Calculated properties

LiS (P-1), on the lattice of LiSe by GLLB-SC => theoretical band gap Eg 3.55 eV
tetragonal Al4C2SSe (I-4), sheared by +3.6% between the [100] and [001] axes by evGW0@r2SCAN => theoretical band gap Eg 2.48 eV
SrCuGe (P63/mmc), -0.8% biaxial strain in the (11-20) plane by HSE => theoretical band gap Eg 0.00 eV
monoclinic silica (SiO2) (Cc), (010) in-plane biaxial strain of +1.6%, no out-of-plane cell relaxation by HISS => theoretical band gap Eg 8.41 eV [measured: unstrained SiO2 (amorphous, fused silica): band gap = 8.9 eV]
orthorhombic In5GaSb6 (C222) by GGA-PBEsol => theoretical band gap Eg 0.00 eV
rhombohedral Hg3ZnS3Te (R3m) by HSE => theoretical band gap Eg 0.68 eV
TeO3 (R-3c) by evGW@r2SCAN => theoretical band gap Eg 4.03 eV [measured: band gap = 3.25 eV (VF3-type rhombohedral (phase I, beta-TeO3), powder)]
orthorhombic Li2SiS3 (Cmc2_1) by WC => theoretical band gap Eg 2.86 eV
cubic Ba4Te3S (Pm-3m) by HSE => theoretical band gap Eg 2.46 eV
orthorhombic tin nitride (Sn3N4) (Pnma), constrained to the Zr3N4 lattice by HSE => theoretical band gap Eg 1.33 eV [measured: unstrained Sn3N4 (γ, spinel, Fd-3m): band gap = 1.55 eV]
FeNi2Te3 (R-3c) by r²SCAN => theoretical band gap Eg 0.00 eV
tetragonal Rb2ZnGeSe4 (I-42m), biaxial ε∥ = -2%, (100) plane by HSE => theoretical band gap Eg 2.67 eV